* Y₂Ru₂O₇ (yttrium ruthenate) (Fd3̄m), (001) biaxial strain, ε = -2%: r2SCAN cell volume per atom 11.7 Å³/atom
* C₄MnNS₅ (C2/c): rVV10 E_form 0.45 eV per atom
* Nb₂Ru₃IrCo₂ intermetallic (Pmm2), under an applied pressure of 15 GPa: PBEsol cell volume per atom 12.9 Å³/atom
* Li₂HCl (R3̄m), (0001) biaxial strain, ε = +3%: WC lowest optical phonon frequency at Γ (imaginary shown as negative) 203.2 cm^-1
* silver copper iodide AgCu₂I₄ (P4̄2m), (110) biaxial strain, ε = +2%: HSEsol density of states within about 0.2 eV of the Fermi energy 0.589 states/eV per atom
* 2H-tantalum(IV) selenide (P6₃/mmc), uniaxial [112̄0] strain of -3%: OFR2 density of states within about 0.2 eV of the Fermi energy 0.798 states/eV per atom
* barium platinum phosphide BaPt₂P (I4₁/amd), (110) biaxial strain, ε = +1.5%: HSE06 calculated band gap 0.00 eV
* Fe₆Co₂PtNi intermetallic (P4mm): MACE-MPA-0 (machine-learned potential) E_form -0.04 eV per atom
* Au2FeGeSe4 (Pmn21): mBEEF (remark: not the ground state) density of states within about 0.4 eV of the Fermi energy 0.287 states/eV per atom, near-E_F spin polarization -27.54 %, maximum site-projected spin moment 3.229 μ_B
* TaRuNiSi3 (R3m): MN15-L density of states within about 0.2 eV of the Fermi energy 0.369 states/eV per atom
* rubidium potassium indium antimonide RbKInSb (P6̄m2): SevenNet-l3i5 (machine-learned potential) E_form -0.34 eV per atom
* CH3N3O2S (P-1), at 0.5 GPa: r2SCAN calculated band gap 4.48 eV
* Mg₃SnSeTe₃ (R3m): optB88-vdW calculated direct gap E_g,dir 1.104 eV
* TiRhPtCu intermetallic (Pmmm): SG4 compression modulus 232 GPa
* calcium chromium oxide Ca₂CrO₄ (I4/mmm), antiferromagnetic order between adjacent (101) planes: r2SCAN (remark: doubtful: it includes the strain energy of another functional's geometry) ΔE vs. ferromagnetic start -21.89 meV per Cr atom
* Mg₂Zn₃S₂Te₃ (R3m): r2SCAN cell volume per atom 26.5 Å³/atom
* Mg₄PdCu₂ intermetallic (R3̄m): r2SCAN density ρ 4.557 g/cm^3, average nearest-neighbour interatomic distance 2.677 Å, cell parameter a 4.423 Å, unit-cell edge length c 21.34 Å, avg. NN distance at the Cu site (11 neighbors) 2.794 Å
* C₁₀H₂₄P₂O₄ (C2/m): r²SCAN+D3(BJ) harmonic mean of the directional hole effective masses 2.663 m0
* radium chromium sulfide RaCrS₂ (P4/nmm), spin-polarized, FM: PBEsol cell volume per atom 24.0 Å³/atom
* magnesium cadmium telluride MgCd₂Te₃ (Cc): MN12-SX calculated direct gap E_g,dir 2.083 eV
* vanadium iron sulfide V₄FeS₄ (I4/m): PET-OMat-S (machine-learned potential) cell volume per atom 14.0 Å³/atom
* Lu5Se4P (I4/mmm): SOGGA11 cell volume per atom 22.4 Å³/atom
* β-indium(II) selenide, under an applied pressure of 2 GPa: r²SCAN+D3(BJ) (remark: without LO-TO splitting) top zone-centre optical mode 238 cm^-1 [experiment: InSe (P63/mmc) at ambient pressure: highest zone-centre phonon = 227 cm⁻¹ (micro-Raman at room temperature)]
* cesium vanadium chloride CsVCl₆ (F4̄3m): HSE06 calculated band gap 2.16 eV
* magnesium zinc mercury telluride MgZnHg₂Te₄ (I4̄2m), +3% (001) biaxial strain, out-of-plane dimension fixed: MACE-MPA-0 (machine-learned potential) energy relative to the unstrained structure 14.85 meV per atom, average in-plane stress (tensile positive) 2.173 GPa
* Hf4Ru5In (P4/mmm): r2SCAN density ρ 13.21 g/cm^3, average nearest-neighbour interatomic distance 2.763 Å, cell parameter a 3.233 Å, unit-cell edge length c 16.05 Å, avg. NN distance at the In site (14 neighbors) 2.985 Å
* Ti2Co4Al3 (P-3m1): SevenNet-l3i5 (machine-learned potential) E_form -0.62 eV per atom
* MgZnO2 (Cm), -1.6% biaxial strain in the (001) plane: HSE06@PBE calculated direct gap E_g,dir 3.670 eV [experiment: MgZnO2 (alloy, P63mc): band gap = 4.5 eV (film)]
* RuNiCu₅Al intermetallic (Pmm2), under an applied pressure of 4 GPa: r2SCAN density of states within about 0.2 eV of the Fermi energy 0.712 states/eV per atom
* LiAuF2 (R-3m): rVV10 calculated direct gap E_g,dir 2.646 eV
* ScAsO₄ (scandium orthoarsenate) (P2₁/c): HSE06 calculated band gap 3.80 eV
* tin mercury sulfide SnHg₃S₄ (P4̄3m), (001) biaxial strain, ε = +2%: GW (G₀W₀@r²SCAN) calculated band gap 0.90 eV